Calculated properties

crystal & symmetry & case & theory & remark & result & observed \\
\hline
tetragonal Ba2ZrSnO6 & P4/mmm, no. 123 & - & DFT-r2SCAN & - & reciprocal of the direction-averaged inverse hole effective mass 1.292 mₑ & - \\
Au & Fm-3m & - & PET-OMAD-S (machine-learned potential) & - & Voigt–Reuss–Hill shear modulus 17.57 GPa; Hill Young's modulus E_H 50.86 GPa; single-crystal elastic constant C11 176.6 GPa; single-crystal elastic constant C12 152.9 GPa; single-crystal elastic constant C44 22.94 GPa & shear modulus 27 GPa (approximate value), Young's modulus 81 GPa (fcc), C11 186 GPa (fcc, single crystal, 298 K), C12 157 GPa (fcc), C44 42 GPa (fcc) \\
rock-salt ScN & Fm-3m & +3% biaxial strain in the (111) plane & DFT-PBEsol & - & frequency of the lowest Γ-point optical mode (negative values denote imaginary frequencies) 243.2 cm-1 & - \\
tetragonal Li2FeTe2 & P-4m2, no. 115 & moments aligned ferromagnetically & DFT-PBE & - & near-Fermi-level density of states (DOS, window half-width ≈ 0.4 eV) 0.697 states/eV per atom; spin polarization P close to the Fermi level -81.55 %; largest atomic spin magnetic moment 3.290 μB & - \\
ZrS2 & - & 2D sheet, uniaxial ε = +1.5% along the shortest lattice translation & WC & - & frequency of the lowest Γ-point optical mode (negative values denote imaginary frequencies) 150.7 cm-1 & - \\
Ba2CdTeS6 & I4/m & - & MACE-MPA-0 (machine-learned potential) & - & volume per atom 27.1 Å³/atom & - \\
Hf2Si6C7Ge & P3m1 & - & DFT-PBEsol & - & volume per atom 12.6 Å³/atom & - \\
SrZrRu6Si4 & P6/mmm & - & revTPSS & - & near-Fermi-level density of states (DOS, window half-width ≈ 0.4 eV) 0.836 states/eV per atom & - \\
BVC2 & P63mc & - & PET-OMat-S (machine-learned potential) & without LO-TO splitting & highest phonon wavenumber at q = 0 (without LO–TO splitting) 746 cm-1 & - \\
CoNiSi2 & Pmm2 & - & AM05 & - & near-Fermi-level density of states (DOS, window half-width ≈ 0.2 eV) 0.424 states/eV per atom; average electron speed at the Fermi level 3.552 10⁵ m/s; spin polarization P close to the Fermi level -23.28 %; largest atomic spin magnetic moment 0.302 μB & - \\
cubic Li2Ca & Fd-3m, no. 227 & - & DFT (LDA) & - & E_form -0.01 eV/atom & Li2Ca (P63/mmc): formation enthalpy -8.099 kJ/mol (solution calorimetry in liquid Al) \\
orthorhombic In5PAs2Sb2 & Imm2, no. 44 & -1.5% equibiaxial strain in (001) & DFT-PBE & - & longest Sb bond length in the first coordination shell 2.848 angstrom; ε_⊥ (normal to the (001) plane) 1.544 % & - \\
fcc Ag & - & under 1.5 GPa & LAK & - & near-Fermi-level density of states (DOS, window half-width ≈ 0.2 eV) 0.271 states/eV per atom; average electron speed at the Fermi level 14.46 10⁵ m/s; direction-averaged Drude plasma frequency 9.025 eV; direction-averaged ρλ 8.987 10⁻¹⁶ Ω m² & Ag (Fm-3m) at ambient pressure: plasma energy 9.01 eV (Drude fit by eye to infrared optical constants) \\
KLaTe2 & R-3m & - & MACE-MPA-0+D3(BJ) (machine-learned potential) & - & E_form -1.48 eV/atom & - \\
rhombohedral BaTi2HfO6 & R32, no. 155 & - & DFT-PBEsol & - & cell length a 5.582 angstrom; c lattice constant 13.30 angstrom; density 7.046 g cm⁻³; ⟨d_NN⟩ 2.023 angstrom; shortest Hf nearest-neighbour distance 2.023 angstrom; longest Hf bond length in the first coordination shell 2.023 angstrom & - \\
rhombohedral In2Ga2As3F3 & R3, no. 146 & - & PET-MAD-S 1.6 (machine-learned potential) & without LO-TO splitting & highest phonon wavenumber at q = 0 (without LO–TO splitting) 290 cm-1 & - \\
hexagonal ordered Mg0.5Zn0.5O & P-6m2, no. 187 & - & DFT-r2SCAN & - & volume per atom 11.2 Å³/atom & - \\
trigonal TiSSe & P-3m1, no. 164 & -1% [1-100] uniaxial strain & DFT (LDA) & - & near-Fermi-level density of states (DOS, window half-width ≈ 0.2 eV) 0.283 states/eV per atom & - \\
rhombohedral Cu2PF & R-3m, no. 166 & - & DFT-PBE & - & near-Fermi-level density of states (DOS, window half-width ≈ 0.2 eV) 0.325 states/eV per atom; average electron speed at the Fermi level 5.754 10⁵ m/s & - \\
rhombohedral Au2PdSn3 & R-3c, no. 167 & - & DFT-PBEsol & - & density 11.08 g cm⁻³; ⟨d_NN⟩ 2.766 angstrom; cell length a 7.281 angstrom; c lattice constant 16.78 angstrom; avg. NN distance at the Pd site (8 neighbors) 2.781 angstrom & - \\
orthorhombic HfZr2SnO8 & Amm2, no. 38 & +2.25% [001]/[100] shear strain & PET-OMat-S (machine-learned potential) & - & energy relative to the unstrained structure -0.654 meV per atom; tangential stress -0.342 GPa & - \\
tetragonal LaCo2GeSi & I4mm, no. 107 & biaxially strained by -2.25% in the (110) plane, cell otherwise fixed & MACE-MPA-0 (machine-learned potential) & - & energy relative to the unstrained structure 15.15 meV per atom; mean biaxial stress (tension positive) -6.858 GPa & - \\
tetragonal ordered W0.5Mo0.5O3 & P4cc, no. 103 & -2.25% equibiaxial strain in (001) & DFT-r2SCAN & - & cell length a 5.081 angstrom; c lattice constant 8.149 angstrom; density 5.933 g cm⁻³; ⟨d_NN⟩ 1.804 angstrom; shortest Mo nearest-neighbour distance 1.704 angstrom; longest Mo bond length in the first coordination shell 1.884 angstrom & - \\
orthorhombic NiSi & Pmmn, no. 59 & - & DFT-PBEsol & - & volume per atom 11.3 Å³/atom & NiSi (Pnma): volume 12.10 Å³/atom (diffraction) \\
Ga4AsSb3 & R3m & on the lattice of In4AsSb3 & LAK & doubtful & near-Fermi-level density of states (DOS, window half-width ≈ 0.2 eV) 0.033 states/eV per atom & - \\
monoclinic CsLuC2O6 & C2/c, no. 15 & - & r2SCAN+D4 & doubtful & reciprocal of the direction-averaged inverse hole effective mass 2.939 mₑ & - \\
trigonal Rb2BaMgP2O8 & P-3m1, no. 164 & - & DFT-PBEsol & - & average high-frequency dielectric constant 3.003; mean long-wavelength refractive index 1.733; optical birefringence (extraordinary minus ordinary) -0.001; frequency of the lowest Γ-point optical mode (negative values denote imaginary frequencies) 13.49 cm-1 & - \\
monoclinic ordered Sb2Se1.5Te1.5 & Pm, no. 6 & -2% [100] uniaxial strain & PBE+D3(BJ) & - & energy relative to the unstrained structure 1.364 meV per atom; uniaxial tensile stress (negative in compression) -0.733 GPa & - \\
orthorhombic ordered Hf0.5Ti0.5Si & Pmmm, no. 47 & - & DFT-PBE & - & E_form -0.47 eV/atom & - \\
tetragonal GeBiSbS4 & I-4m2, no. 119 & - & MACE-MPA-0 (machine-learned potential) & - & frequency of the lowest Γ-point optical mode (negative values denote imaginary frequencies) -165.0 cm-1 & - \\
rhombohedral In5AlN6 & R3, no. 146 & - & HSEsol & - & calculated minimum direct energy gap 1.130 eV & - \\
monoclinic TaNbSe5 & Cm, no. 8 & +3% [001] uniaxial strain & HSE06@PBE & - & calculated electronic band gap 0.97 eV & - \\